Computed values

| compound | space group | system | expt. | theory | remark | result |
|---|---|---|---|---|---|---|
| orthorhombic Sr5Sn2As6 (1 0 0) | No. 55 | terminated at a different atomic plane | - | r2SCAN+rVV10 | may be polar | γ_surf 0.75 J/m² |
| Ag2InGaO4 | P-3m1 | - | - | r2SCANh | - | mean atomic volume 13.2 A^3/atom |
| Ta4Nb2C5 | C2/m | - | - | r2SCAN | - | r2SCAN square-wire resistivity ρ (w = 8 nm, T = 300 K) 45.3 μΩ-cm |
| InS | P63/mmc | - | InS (Pnnm): band gap = 1.9 eV (single crystal, 300 K, optical measurements) | HSE06 | - | theoretical band gap 1.70 eV |
| orthorhombic Sc2TeSe2 | No. 71 | - | - | r2SCAN | - | electronic contribution to the dielectric constant from r2SCAN 9.80 |
| orthorhombic praseodymium gallate | - | - | - | Boltzmann equation in r2SCAN | - | relative coherence contribution to the lattice thermal conductivity at room temperature (BTE, r2SCAN) 9.46 %; lattice thermal conductivity anisotropy ratio κ_max/κ_min at room temperature (BTE, r2SCAN) 1.29; lowest directional κL at room temperature (r2SCAN, phonon BTE) 5.08 W/(m·K); r2SCAN BTE mode-averaged phonon linewidth normalized by frequency at room temperature 2.68 %; Tr(κL)/3 (r2SCAN, T = 300 K) 5.8 W/(m·K) |
| Li4Mn3O8 | C2/m | - | - | r2SCAN+U | - | mean atomic volume 8.9 A^3/atom |
| tetragonal CaAg2Ge2 | No. 139 | - | - | r2SCAN with the coupling to phonons | - | r2SCAN electronic specific heat coefficient γ, including any spin-orbit correction 4.13 mJ/(mol K²) |
| SrCaPb2O6 | Pmc21 | - | - | r2SCAN | - | bulk modulus K 126 GPa |
| monoclinic Cu2HgGeTeS3 | No. 8 | - | - | HSE06 | - | formation enthalpy -0.34 eV/atom |
| Zr2P3S | P4mm | - | - | r2SCAN | - | density 5.01 g/cm³; E_hull (compound itself excluded from the hull) 37 meV per atom; cohesive energy Ec 5.32 eV/atom; DOS(EF) 0.18 per eV per atom |
| cubic In7GeIrO8 (1 1 1) | No. 216 | - | - | r2SCAN+rVV10 | - | γ_surf 0.84 J/m² |
| monoclinic ordered CuAlTe1.5S0.5 | No. 5 | - | - | an optimally tuned hybrid (PBE-based, with a spin-orbit correction) | - | theoretical difference between the minimum direct gap and the fundamental gap with the optimally tuned hybrid functional 0.00 eV |
| Cu3In | P63/mmc | (10-10) surface | - | r2SCAN | - | work function Φ 4.34 eV |
| BaTe3 | P-421m | - | - | strained cells' levels (r2SCAN, without spin-orbit coupling) | - | valence-band deformation potential 1.7 eV |
| orthorhombic SnVO4 | No. 65 | - | - | Boltzmann equation in r2SCAN+U | - | relative contribution of phonon coherences to the lattice thermal conductivity at room temperature (BTE, r2SCAN+U) 1.93 %; mean phonon Γ/ω at room temperature (r2SCAN+U BTE) 1.69 % |